First-principles data

Si (space group C2/m), +1.6% biaxial strain in the (001) plane by modified Tersoff (force field) → mean atomic volume 21 Å3/atom [lab value: unstrained Si (Fd-3m): volume 20.02 Å³/atom (300 K, diffraction)]
Sn2Sb2Te5 (space group R3m), +1% biaxial strain in the (0001) plane by rev-vdW-DF2 → elastic strain energy 1.251 meV atom⁻¹, average in-plane normal stress (+ tensile, − compressive) 0.593 GPa
Mg3Zn2Se5 (space group I4/mmm) by MACE-MPA-0+D3(BJ) (machine-learned potential) (remark: without LO-TO splitting) → maximum zone-center phonon frequency (no LO-TO splitting) 268 cm⁻¹
ScLaBiFeO6 (space group R3), +2.4% biaxial strain in the (0001) plane by DFT-PBE → largest local spin magnetic moment μ_spin 3.916 μB
TaNbC2 (space group C2/m), -0.8% uniaxial strain along [001] by DFT-r2SCAN → mean atomic volume 11 Å3/atom
SnSi3C2Ge2 (space group P3m1) by rev-vdW-DF2 → formation energy from the elements 0.2 eV per atom
GeSb2Se4 (space group R3m) by DFT-HSE06 → calculated Eg 0.3 eV
tausonite (strontium titanium trioxide), under biaxial strain of -3.6% in the (110) plane by DFT-PBEsol → orientationally averaged electronic relative permittivity εr,∞ 6.342 [lab value: unstrained SrTiO3 (perovskite, Pm-3m): electronic permittivity 5.2]